hexagonal scandium gallium aluminum oxide (Sc2GaAlO6) (#187)
functional: GGA-PBEsol
heat of formation: -3.07 eV per atom

InGaTe2 (I222), +2.4% biaxial strain in the (001) plane, other dimensions held
functional: GGA-PBEsol
strain energy: 6.776 meV/atom
mean in-plane stress (negative in compression): 1.643 GPa

CoFe (P-3m1)
functional: PW91
remark: doubtful
magnetic moment: 0.00 Bohr magnetons per atom
expt.: CoFe (ordered CsCl type, Pm-3m): saturation moment per atom 2.5 μB (298 K, atomically ordered, approximate value)

monoclinic hafnium zirconium niobium oxide (HfZrNb2O8) (#12)
functional: WC
remark: doubtful
density of states within about 0.4 eV of the Fermi energy: 0.484 states/eV per atom

monoclinic ordered Ge0.8Si0.2 (#12), +1.6% biaxial strain in the (100) plane
functional: Tersoff (force field)
mean atomic volume: 22.6 Å3/atom

AlSb (aluminum antimonide), freestanding sheet
functional: LDA+SOC
density of states within about 0.2 eV of the Fermi energy: 0.491 states/eV per atom

tetragonal rubidium indium scandium selenide (Rb2InScSe4) (#121)
functional: PET-OMat-S (machine-learned potential)
remark: without LO-TO splitting
highest optical phonon frequency at Γ: 262 1/cm

NbMoN2 (P-6m2), -1% biaxial strain in the (0001) plane
functional: GGA-PBEsol
unit cell dimension a: 2.903 Å
unit-cell parameter c: 5.486 Å
calculated density: 8.997 g/cc
mean nearest-neighbour distance: 2.157 Å
shortest Mo–neighbor distance in the first coordination shell: 2.148 Å
maximum distance from Mo to its first-shell neighbors: 2.148 Å

tetragonal intermetallic FeCo2PtNi4 (#99)
functional: MACE-MPA-0 (machine-learned potential)
elastic stiffness constant C44: 126.0 GPa
polycrystalline Poisson's ratio ν (Hill average): 0.298
polycrystalline P-wave velocity: 5.585 km/s
transverse acoustic velocity vT in polycrystalline form: 2.998 km/s
ΘD (elastic): 438.5 K

monoclinic hafnium zirconium titanium nitride (Hf2ZrTiN4) (#8), +3% biaxial strain in the (010) plane, other dimensions held
functional: GGA-PBEsol
remark: doubtful
strain energy: 37.43 meV/atom

Cu3Au-type Ni3Pt
functional: vdW-DF2
remark: doubtful
average vF: 2.188 10⁵ m/s

orthorhombic iridium platinum germanide (IrPtGe2) (#31)
functional: r²SCAN
mean atomic volume: 15.9 Å3/atom

Sb6STe8, freestanding sheet, +2.4% biaxial strain in its plane
functional: GGA-PBEsol
ionisation energy: 5.09 eV

CrSe2 (P-3m1), +1.5% biaxial strain in the (0001) plane
functional: rev-vdW-DF2
mean atomic volume: 20.1 Å3/atom

monoclinic zirconium titanium nitride (ZrTi2N3) (#12), C2/m order
functional: r²SCAN
density of states within about 0.4 eV of the Fermi energy: 0.412 states/eV per atom
configurational energy (Immm ordering taken as zero): -5.316 meV/atom

zinc-blende InSb (F-43m)
functional: PBE0
calculated band-gap energy: 1.03 eV
expt.: band gap 0.17 eV (sphalerite, 300 K, direct)

orthorhombic gold silicide (AuSi4) (#68)
functional: GGA-PBE
density of states at the Fermi level: 0.403 states/eV per atom

orthorhombic ordered In0.25Al0.75 (#65)
functional: GGA-PBE
mean atomic volume: 19.3 Å3/atom

rhombohedral cobalt nickel telluride (CoNiTe2) (#166)
functional: GGA-PBE
density of states within about 0.2 eV of the Fermi energy: 0.879 states/eV per atom
average vF: 4.355 10⁵ m/s

gamma-gallium selenide, +0.75% biaxial strain in the (0001) plane
functional: PBE+D3(BJ)
mean atomic volume: 24.8 Å3/atom
expt.: unstrained GaSe (P63/mmc): volume 24.13 Å³/atom (diffraction)

CoMn (R-3m)
functional: GGA-PBE
remark: doubtful
magnetic moment: 0.18 Bohr magnetons per atom

Cs2PbSnBr6 (P4/mmm), +1.2% uniaxial strain along [100]
functional: PBE0
calculated band-gap energy: 2.44 eV

hexagonal Pd3Ni3GeSi2 (#174), +2.4% biaxial strain in the (0001) plane
functional: GGA-PBEsol
density of states within about 0.2 eV of the Fermi energy: 0.241 states/eV per atom
strain energy: 7.032 meV/atom
mean in-plane stress (negative in compression): 3.399 GPa

tetragonal strontium zirconium niobium oxide (Sr2ZrNbO6) (#123)
functional: GGA-PBEsol
heat of formation: -3.15 eV per atom